Calculated properties

- B2 MnNi (space group Pm-3m): PET-OMat-S (machine-learned potential) (remark: not the ground state) V/N 12.4 Å3/atom; vs measured: volume 13.23 Å³/atom (diffraction)
- rhombohedral InYN2 (space group No. 166): DFT-PBE min. optical phonon freq. at Γ (imag. as negative) 101.8 1/cm, mean high-frequency relative permittivity 8.952, long-wavelength index of refraction (isotropic average) 2.992
- rocksalt ZnTe: DFT-PBEsol V/N 22.7 Å3/atom; vs measured: ZnTe (F-43m): volume 28.08 Å³/atom (diffraction)
- hexagonal ReTaTe4 (space group No. 187): optB88-vdW density of states N(E) averaged over approximately EF ± 0.2 eV 0.810 states/eV per atom, G_VRH 18.53 GPa, Young's modulus (Voigt–Reuss–Hill average) 47.68 GPa, C11 96.69 GPa, C12 52.95 GPa, C13 7.65 GPa
- tetragonal GeSb2Se2Te2 (space group No. 119): DFT-r2SCAN V/N 29.4 Å3/atom
- CdHgSTe (space group Pmm2), -0.5% biaxial strain in the (001) plane: PET-MAD-S 1.6 (machine-learned potential) E_strain 0.196 meV atom⁻¹, mean in-plane stress σ∥ (positive = tensile) -0.211 GPa
- rhombohedral Ni3Co (space group No. 166): DFT-r2SCAN magnetic moment 0.98 μ_B/atom; vs measured: Co0.25Ni0.75 (alloy, fcc, Fm-3m): saturation moment per atom 0.876 μB (298 K)
- tetragonal ScSr2S3F (space group No. 107), at a pressure of 4.5 GPa: revPBE theoretical direct band gap 1.723 eV
- monoclinic MoWS3Se (space group No. 8), (100)-plane biaxial strain: -0.75%: r2SCAN+D3(BJ) longest center-to-vertex distance in the W coordination polyhedron 2.520 Å, strain perpendicular to the (100) plane 0.416 %
- θ-Al2O3, +1.6% strain applied along the [010] axis: PET-OMat-S (machine-learned potential) V/N 9.7 Å3/atom; vs measured: unstrained Al2O3 (C2/m): volume 9.37 Å³/atom (diffraction)
- 1T-TiTe2 (space group P-3m1): optB88-vdW V/N 28.4 Å3/atom; vs measured: volume 26.76 Å³/atom (diffraction)
- orthorhombic Sb2Se3, (100)-plane biaxial strain: +1%: r2SCAN+D3(BJ) V/N 27.9 Å3/atom; vs measured: unstrained Sb2Se3 (Pnma): volume 27.09 Å³/atom (diffraction)
- tetragonal NiCo7Fe8 (space group No. 123), (001)-plane biaxial strain: -1%: WC magnetic moment 2.22 μ_B/atom
- orthorhombic Cd4S2SeTe (space group No. 25): rev-vdW-DF2 V/N 24.7 Å3/atom
- orthorhombic Nb8C3N5 (space group No. 38), +2.25% strain applied along the [010] axis: r2SCAN+rVV10 density of states N(E) averaged over approximately EF ± 0.4 eV 0.415 states/eV per atom
- MoSTe (space group R3m), +1.2% biaxial strain in the (0001) plane: GW (G0W0 from PBEsol) theoretical electronic band gap 0.62 eV